Calculated properties

wurtzite indium arsenide in P6$_3$mc, [1$\bar{1}$00], [11$\bar{2}$0] shear strain component = +0.75%; PET-MAD-S 1.6 (machine-learned potential) (remark: without LO-TO splitting); highest-frequency Γ mode without LO–TO splitting: 211 cm⁻¹; vs experimental value: InAs (P63mc): highest zone-centre phonon = 217.2 cm⁻¹ (nanostructure, 78 K, Raman scattering)
Mn3Ni3AsP2 in P-62m; PET-OMat-S (machine-learned potential) (remark: not the ground state); softest optical mode frequency at q = 0 (negative if unstable): 108.0 cm⁻¹
PtFe$_3$B$_2$ in Fmm2; PET-OMat-S (machine-learned potential) (remark: without LO-TO splitting); highest-frequency Γ mode without LO–TO splitting: 498 cm⁻¹
GaIn$_3$O$_6$ in R3, (0001)-plane biaxial strain: -2.4%; DFT (PBEsol); effective mass of electrons: 0.18 m_0
Nb$_3$Zr in Cmmm, (001)-plane biaxial strain: -1.2%; PET-OMat-S (machine-learned potential); strain energy per atom: 1.794 meV per atom; mean biaxial stress (tension positive): -1.210 GPa
TiCoGe in P-62m; DFT (PBE) (remark: doubtful: it includes the strain energy of another functional's geometry); ΔE$_f$: -0.53 eV per atom
GaInN$_2$ in P3m1, at a pressure of 3 GPa; PET-OMAD-S (machine-learned potential); softest optical mode frequency at q = 0 (negative if unstable): 99.18 cm⁻¹
Sn$_2$PbBaO$_6$ in P4/mmm; DFT (PBEsol); lattice parameter along the a axis: 4.096 Å; c: 8.184 Å; crystallographic density D$_x$: 8.197 g/cm3; average nearest-neighbour interatomic distance: 2.211 Å
YGa3 in Pm-3m; SCAN; mean density of states in a window of roughly ±0.2 eV centred on E$_F$: 0.380 states/eV per atom; mean Fermi speed: 8.065 10⁵ m/s
NiAs-type barium oxide in P6$_3$/mmc; AM05; effective mass of electrons: 0.51 m_0; vs experimental value: BaO (phase not stated): electron mass = 0.86 m_e (500 to 700 K, polaron, Hall mobility)
Cd$_2$SeTe in P$\bar{4}$m2; PBEsol+D3 (remark: doubtful: it includes the strain energy of another functional's geometry); ΔE$_f$: -0.41 eV per atom
AlCuCo$_2$ in P4/mmm; WC; net magnetic moment μ: 0.31 μB/atom
β-cristobalite silica in I$\bar{4}$2d; DFT (PBE); mean atomic volume: 15.6 Å³ per atom; vs experimental value: SiO2 (P3221): volume = 12.58 Å³/atom (298 K, diffraction)
SiGe in Pmma; DFT (PBEsol); calculated energy gap: 0.28 eV; vs experimental value: Si0.5Ge0.5 (alloy, amorphous): optical gap = 1.45 eV (film, hydrogenated a-Si,Ge:H, about 50 at.% Ge, glow discharge, Tauc plot)
TaVO5 in P21/m; DFT (PBEsol); mean atomic volume: 12.8 Å³ per atom; vs experimental value: TaVO5 (Pnma): volume = 16.19 Å³/atom (diffraction)
lanthanum lutetium oxide in P3m1, under uniaxial strain of -1% in the [0001] direction; r2SCAN meta-GGA; strain energy per atom: 0.698 meV per atom; uniaxial stress (+ tensile, − compressive): -1.181 GPa
cadmium selenide in P6$_3$/mmc; DFT (PBEsol); C$_{44}$: 7.05 GPa
CdBa in Pm$\bar{3}$m; r2SCAN meta-GGA; mean atomic volume: 38.1 Å³ per atom
rock-salt GaN in Fm-3m; SevenNet-l3i5 (machine-learned potential); mean atomic volume: 9.8 Å³ per atom; vs experimental value: GaN (P63mc): volume = 11.52 Å³/atom (diffraction)
GdAg3B in Pm-3m; DFT (PBEsol) (remark: doubtful); mean density of states in a window of roughly ±0.2 eV centred on E$_F$: 0.933 states/eV per atom; spin polarisation of the electronic states near the Fermi level: -50.57 %
BaPb in Cmcm; DFT (PBEsol); lattice parameter along the a axis: 5.308 Å; lattice constant b: 12.67 Å; c: 4.793 Å; crystallographic density D$_x$: 7.099 g/cm3; average nearest-neighbour interatomic distance: 3.376 Å; shortest center-to-vertex distance in the Pb coordination polyhedron: 3.106 Å; vs experimental value: a = 5.29, b = 12.6, c = 4.78 Å (on the paper's own axes)
LuGdO$_3$ in P3m1; DFT (PBEsol) (remark: doubtful); effective mass of electrons: 9.26 m_0
Li$_2$Mg in Fd$\bar{3}$m, (001)-plane biaxial strain: +1%; MEAM (force field); softest optical mode frequency at q = 0 (negative if unstable): -32.27 cm⁻¹
Ni in Fm-3m; r2SCAN meta-GGA; mean atomic volume: 10.6 Å³ per atom; vs experimental value: volume = 10.94 Å³/atom (diffraction)
AlLa$_3$O$_6$ in R$\bar{3}$; DFT (PBE); ΔE$_f$: -3.26 eV per atom
B2 ZrCu, (111)-plane biaxial strain: -3%; DFT (PBE) (remark: doubtful); net magnetic moment μ: 0.18 μB/atom
diamond cubic silicon in Fd$\bar{3}$m; GW (G₀W₀@PBE); calculated direct band gap: 3.199 eV; vs experimental value: smallest direct gap = 3.4 eV (298 K, at Γ)
ZrHfSe$_4$, sheet, +3% uniaxial strain along the shortest lattice vector; DFT-LDA; m$_h$* (harmonic average over directions): 0.152 m_0
BSb$_3$As$_4$ in Amm2, at the lattice parameters of BAl$_3$As$_4$; DFT (PBEsol); mean density of states in a window of roughly ±0.2 eV centred on E$_F$: 0.387 states/eV per atom
V$_2$CdSe$_4$ in Fd$\bar{3}$m; MACE-MPA-0 (machine-learned potential); mean atomic volume: 23.6 Å³ per atom
In$_3$GaSb$_4$ in Amm2, under uniaxial strain of +2.4% in the [010] direction; r2SCAN meta-GGA; mean atomic volume: 34.0 Å³ per atom
ScTaO4 in C2/c; DFT (PBEsol); crystallographic density D$_x$: 7.382 g/cm3; average nearest-neighbour interatomic distance: 1.944 Å; lattice parameter along the a axis: 6.734 Å; lattice constant b: 10.54 Å; c: 4.921 Å; interaxial angle β in the conventional cell: 131.7 °